DFT results

Formula & Space group & Case & Theory & Remark & Result & experiment \\
\hline
tetragonal Au2 Bi4 La1 Y1 & P4mm & +1% axial strain in the [100] direction & GGA-PBEsol & - & unit-cell parameter c 9.602 Å; mass density 11.57 g/cc; mean nearest-neighbour (NN) spacing 3.106 Å; shortest Bi nearest-neighbour distance 2.943 Å; maximum distance from Bi to its first-shell neighbors 3.874 Å; avg. transverse strain εT -0.375 % & - \\
In2SeS & R3m & - & r2SCAN+D3(BJ) & doubtful & unit-cell parameter c 24.87 Å & - \\
hexagonal B1 In1 N2 & P-6m2 & - & rev-vdW-DF2 & doubtful & unit-cell parameter c 5.181 Å & - \\
rhombohedral Ag1 Cu1 Ni4 Sn2 & R-3m & +2.4% axial strain in the [1-100] direction & GGA-PBE & - & unit-cell parameter c 21.22 Å; mass density 9.416 g/cc; mean nearest-neighbour (NN) spacing 2.576 Å; shortest Cu nearest-neighbour distance 2.538 Å; maximum distance from Cu to its first-shell neighbors 2.633 Å; avg. transverse strain εT -1.061 % & - \\
HfZr2TiO8 & I-4 & +1% uniaxial strain along [110] & GGA-PBEsol & - & unit-cell parameter c 10.37 Å; mass density 6.846 g/cc; mean nearest-neighbour (NN) spacing 1.973 Å; shortest Hf nearest-neighbour distance 2.036 Å; maximum distance from Hf to its first-shell neighbors 2.051 Å; avg. transverse strain εT -0.520 % & - \\
BiVO4 & P4/nbm & +2.4% uniaxial strain along [100] & GGA-PBEsol & - & unit-cell parameter c 4.760 Å; mass density 7.125 g/cc; mean nearest-neighbour (NN) spacing 1.847 Å; shortest Bi nearest-neighbour distance 2.425 Å; maximum distance from Bi to its first-shell neighbors 2.483 Å; avg. transverse strain εT -0.738 % & unstrained BiVO4 (pucherite, Pbcn): density = 6.69 g/cm³ \\
CuH & P63mc & -1% biaxial strain in the (10-10) plane & GGA-PBEsol & - & unit-cell parameter c 4.454 Å; mass density 6.930 g/cc; mean nearest-neighbour (NN) spacing 1.713 Å; shortest H nearest-neighbour distance 1.713 Å; maximum distance from H to its first-shell neighbors 1.717 Å; out-of-plane strain normal to (10-10) 1.292 % & unstrained CuH (wurtzite, P63mc): a = 2.89, c = 4.61 Å (X-ray and neutron diffraction), density = 6.39 g/cm³ \\
Au5Sb & R32 & +0.8% biaxial strain in the (0001) plane & GGA-PBEsol & doubtful & unit-cell parameter c 13.87 Å & - \\
rhombohedral Fe1 O6 Ru1 Ti2 & R3 & -0.75% axial strain in the [11-20] direction & GGA-PBEsol & - & unit-cell parameter c 14.52 Å; mass density 6.059 g/cc; mean nearest-neighbour (NN) spacing 1.933 Å; shortest Ru nearest-neighbour distance 2.030 Å; maximum distance from Ru to its first-shell neighbors 2.086 Å; avg. transverse strain εT 0.310 % & - \\
rhombohedral Al1 Ga3 O6 & R3 & biaxial ε∥ = +1.6%, (10-10) plane & GGA-PBEsol & - & unit-cell parameter c 13.56 Å; mass density 5.733 g/cc; mean nearest-neighbour (NN) spacing 1.913 Å; shortest O nearest-neighbour distance 1.883 Å; maximum distance from O to its first-shell neighbors 2.136 Å; out-of-plane strain normal to (10-10) -1.160 % & - \\
HfNbN2 & P-6m2 & -1% uniaxial strain along [11-20] & GGA-PBEsol & - & unit-cell parameter c 5.513 Å; mass density 11.46 g/cc; mean nearest-neighbour (NN) spacing 2.204 Å; shortest Nb nearest-neighbour distance 2.192 Å; maximum distance from Nb to its first-shell neighbors 2.203 Å; avg. transverse strain εT 0.242 % & - \\
tetragonal Ca1 Cl1 Mo1 S2 & I-4m2 & -3% axial strain in the [100] direction & LDA & - & unit-cell parameter c 15.68 Å; mass density 3.480 g/cc; mean nearest-neighbour (NN) spacing 2.426 Å; shortest S nearest-neighbour distance 2.253 Å; maximum distance from S to its first-shell neighbors 2.264 Å; avg. transverse strain εT 0.910 % & - \\
tetragonal Hf1 O6 Pb2 Ti1 & P4mm & - & GGA-PBEsol & doubtful & unit-cell parameter c 4.221 Å & - \\
rhombohedral Ba2 Nd1 O6 Sb1 & R-3 & -3.6% axial strain in the [0001] direction & GGA-PBEsol & - & unit-cell parameter c 14.16 Å & - \\
pre-perovskite PTO & - & -1% axial strain in the [110] direction & GGA-PBE & - & unit-cell parameter c 3.808 Å; mass density 6.638 g/cc; mean nearest-neighbour (NN) spacing 1.931 Å; shortest Pb nearest-neighbour distance 2.257 Å; maximum distance from Pb to its first-shell neighbors 2.610 Å; avg. transverse strain εT 0.150 % & unstrained PbTiO3 (macedonite, tetragonal, P4mm): density = 7.82 g/cm³ (natural mineral); unstrained PbTiO3 (I4/m): a = 12.385, c = 3.82 Å (293 K, diffraction) \\
rhombohedral Li2 Pd1 Pt1 Zn4 & R-3m & -1% axial strain in the [11-20] direction & LDA & - & unit-cell parameter c 20.58 Å; mass density 9.142 g/cc; mean nearest-neighbour (NN) spacing 2.564 Å; shortest Pd nearest-neighbour distance 2.567 Å; maximum distance from Pd to its first-shell neighbors 2.572 Å; avg. transverse strain εT 0.454 % & - \\